First-principles data

compound & space group & case & functional & volume [A^3/atom] & experimental value \\
\hline
BaSrF2Cl2 & R-3m & - & DFT (PBEsol) & 24.7 & - \\
face-centered cubic copper & - & - & DFT (PBE) & 12.0 & volume 11.81 Å³/atom (diffraction) \\
hexagonal Zn$_{3}$AlPAs$_{2}$ & P$\bar{6}$m2 & - & PET-OMAD-S (machine-learned potential) & 19.3 & - \\
CdI2-type titanium(IV) telluride & - & - & PBE+D3(BJ) & 25.0 & volume 26.76 Å³/atom (diffraction) \\
monoclinic TiW$_{4}$ & C2/m & - & EAM (force field) & 16.2 & - \\
orthorhombic LaNiGa$_{2}$ & Cmmm & at 6 GPa & PET-OMAD-S (machine-learned potential) & 18.0 & - \\
cubic LiZn$_{13}$ & Fm$\bar{3}$c & - & DFT (PBEsol) & 15.4 & - \\
HfCo6Ge3Si3 & P-6m2 & +1.5% uniaxial strain along [11-20] & MACE-MPA-0 (machine-learned potential) & 12.7 & - \\
tetragonal HfTi$_{2}$N$_{2}$O & I4mm & -4.5% biaxial strain in the (001) plane & DFT-LDA & 9.4 & - \\
W2SSeTe2 & P3m1, No. 156 & - & r2SCAN+rVV10 & 22.4 & - \\
In3Al2As5 & R3m & +2% biaxial strain in the (0001) plane & GFN1-xTB (tight binding) & 25.4 & - \\
RuPdNi2Ge4 & Pm & +1.5% biaxial strain in the (001) plane & r2SCAN meta-GGA & 14.6 & - \\
tetragonal In$_{4}$GaAs$_{2}$P$_{3}$ & I$\bar{4}$m2 & - & r2SCAN meta-GGA & 25.7 & - \\
tetragonal InGeSbTe$_{4}$ & I$\bar{4}$m2 & - & DFT (PBEsol) & 30.1 & - \\
ideal β-cristobalite germanium oxide & - & at 1.5 GPa & DFT (PBE) & 21.0 & GeO2 (P42/mnm) at ambient pressure: volume 9.22 Å³/atom (diffraction) \\
rock-salt indium(III) nitride & - & -1.5% biaxial strain in the (001) plane & DFT-LDA & 12.1 & unstrained InN (P63mc): volume 15.39 Å³/atom (diffraction) \\